DFT results

At the PBEsol level, Co_Mn (site 2 of 3) in VMn3Se6 [R3, rhombohedral] (sublattice concentration 1/9) (remark: not the ground state; doubtful) shows a lattice parameter a of 6.125 Å, a lattice parameter c of 16.35 Å, an average distance from the dopant site to its 6 nearest neighbors of 2.385 Å and a relative change in mean atomic volume of -0.878 %.
At the r²SCAN level, Si_Al in WAl12 [Im-3, cubic] (sublattice concentration 1/24) shows a lattice parameter a of 7.525 Å, an average distance from the dopant site to its 11 nearest neighbors of 2.793 Å and a relative change in mean atomic volume of -0.570 %.
At the PBEsol level, Fe substituting for Co (site 1 of 5) in Ru3Ir2Co5 [P3m1] (6.67% Fe) shows a lattice parameter a of 2.633 Å, a lattice parameter c of 20.44 Å, an average distance from the dopant site to its 12 nearest neighbors of 2.541 Å and a relative change in mean atomic volume of 0.146 %.
At the r²SCAN level, Cu2HgGeS3Se [Cm, monoclinic] shows a lattice parameter a of 7.895 Å, a b-axis length of 7.879 Å and a lattice parameter c of 6.593 Å.
According to PBEsol, MgPb3S4 [C2/m, monoclinic] has a lattice parameter a of 6.967 Å, a b-axis length of 4.032 Å and a lattice parameter c of 26.97 Å.
At the r²SCAN level, Ni2AuSe3 [P-3m1, trigonal] shows a lattice parameter a of 7.023 Å and a lattice parameter c of 5.036 Å.
Experiment gives Mn3Ge (Pm-3m) a = 3.802 Å (powder, X-ray Rietveld refinement). According to r²SCAN, L12 Mn3Ge has a lattice parameter a of 3.781 Å.
At the r²SCAN level, Ge substituting for Sb (site 3 of 5) in InGaAl3Sb5 [R3m] (1 in 20) shows a lattice parameter a of 4.389 Å, a lattice parameter c of 54.11 Å, an average distance from the dopant site to its 4 nearest neighbors of 2.496 Å and a relative change in mean atomic volume of -1.185 %.
According to HSE06, Ga2AlAs3 [Cc, monoclinic] has a lattice parameter a of 12.02 Å, a b-axis length of 6.942 Å, a lattice parameter c of 7.720 Å, a mass per unit volume of 4.719 g/cm3, an average nearest-neighbor distance ⟨dNN⟩ of 2.457 Å and a ∠(a, c) of the conventional cell of 121.3 °.
According to r²SCAN, Au2Cu2Sn3Bi [P3m1, trigonal] has a lattice parameter a of 4.324 Å and a lattice parameter c of 10.61 Å.
According to r²SCAN, CdSn4Te5 [I4, tetragonal] has a lattice parameter a of 9.966 Å, a lattice parameter c of 6.326 Å, a mass per unit volume of 6.477 g/cm3, an average nearest-neighbor distance ⟨dNN⟩ of 3.106 Å and a shortest interatomic distance of 3.076 Å.
At the r²SCAN level, Li_Pd (next to 4 Ag and 8 Pd) in Pd4Ag [C2/m, monoclinic] (sublattice concentration 1/28) shows a lattice parameter a of 4.821 Å, a b-axis length of 13.96 Å, a lattice parameter c of 2.780 Å, an average distance from the dopant site to its 12 nearest neighbors of 2.768 Å and a relative change in mean atomic volume of -0.381 %.
At the r²SCAN level, MoSi2 [Pnma, orthorhombic] shows a lattice parameter a of 6.049 Å, a b-axis length of 3.334 Å and a lattice parameter c of 8.376 Å.
According to r²SCAN, Te_S (next to 3 Cd and 1 Zn) in Cd3Zn2S2Se3 [R3m, rhombohedral] (25% Te-doped) has a lattice parameter a of 4.161 Å, a lattice parameter c of 51.76 Å, an average distance from the dopant site to its 4 nearest neighbors of 2.714 Å and a relative change in mean atomic volume of 3.716 %.
At the r²SCAN level, Cu_Ag in Ti2Ag [I4/mmm, tetragonal] (sublattice concentration 1/9) shows a lattice parameter a of 2.938 Å, a lattice parameter c of 11.74 Å, an average distance from the dopant site to its 12 nearest neighbors of 2.878 Å and a relative change in mean atomic volume of -1.139 %.
According to r²SCAN, Zn substituting for In in InGaSb2 [P3m1] (1 in 9) has a lattice parameter a of 4.445 Å, a lattice parameter c of 7.359 Å, an average distance from the dopant site to its 4 nearest neighbors of 2.624 Å and a relative change in mean atomic volume of -1.874 %.